Crystal, Symmetry, System, Theory, Result, observed
V2ReS6, Cm, +1.5% uniaxial strain along [010], LDA, density of states within about 0.2 eV of the Fermi energy 0.427 states/eV per atom, -
HfSn4S8Se2, P3m1, -, evGW0@PBEsol, calculated direct band gap 2.087 eV, -
Cr7Ge (chromium germanide), Pm-3, -, GGA-PBEsol, atomic volume 11.5 Å³/atom, -
AgInTe2 (silver indium telluride), Pna21, -, LDA, formation energy -0.16 eV/atom, "AgInTe2 (I-42d): formation enthalpy -115 kJ/mol, or -0.298 eV per atom (at 298 K, by electromotive force measurements)"